Q: What does PET-OMat-S (machine-learned potential) give for ordered Mg0.25Cd0.75S0.25Se0.75 (R3m, no. 160) ((0001) plane strained biaxially by +1%)?
A: The energy relative to the unstrained structure is 1.487 meV per atom and the direction-averaged in-plane stress σ_ip (positive for tension) is 0.824 GPa.

Q: What does r2SCAN give for BaMgPd2Ag2 (P-3m1, no. 164)?
A: The formation enthalpy is -0.31 eV per atom.

Task: estimate the PBEsol result for Sc2InAlGa2N6 (Pm, no. 6).
Answer: atomic volume 10.4 Å^3/atom

Task: estimate the r2SCAN result for ordered TiPtGe0.5Si0.5 (P-4m2, no. 115) ((001) plane strained biaxially by +2.4%).
Answer: unit-cell parameter a 4.277 Å, c 5.756 Å, crystal density 9.251 g/cc, avg. NN distance r_NN 2.570 Å, shortest Ge–neighbor distance in the first coordination shell 2.600 Å and first-shell Ge bond distance (max.) 2.600 Å

Task: estimate the r2SCAN result for SrNi2P2 (I4/mmm, no. 139).
Answer: electrical resistivity at 300 K 30.7 μΩ-cm

Q: What does BLYP give for TaNb6Pd (Pm-3, no. 200)?
A: The D(E) averaged from about 0.2 eV below to about 0.2 eV above E_F is 1.499 states/eV per atom.

Q: What does HSE06 give for InAl2N3 (P-3m1, no. 164) (under 6 GPa)?
A: The calculated minimum direct band gap is 4.467 eV.

Task: estimate the HSE06 result for Al2SSe2 (Cc).
Answer: calculated band gap 3.69 eV

Q: What does r2SCAN give for CoZrF6 (R-3, no. 148) (under 3 GPa)?
A: The atomic volume is 12.7 Å^3/atom.
When CoZrF6 (Fm-3m) at ambient pressure is measured, the volume is 15.93 Å³/atom (diffraction).

Task: estimate the optB88-vdW result for full-Heusler NbRu2Ga.
Answer: D(E) averaged from about 0.4 eV below to about 0.4 eV above E_F 0.137 states/eV per atom

Q: What does rVV10 give for ZrTaSeTe3 (P3m1, no. 156) ((0001) plane strained biaxially by -0.5%)?
A: The atomic volume is 28.1 Å^3/atom.

Task: estimate the AM05 result for Mg3Zn3GeSe8 (C2/m, no. 12).
Answer: D(E) averaged from about 0.4 eV below to about 0.4 eV above E_F 0.293 states/eV per atom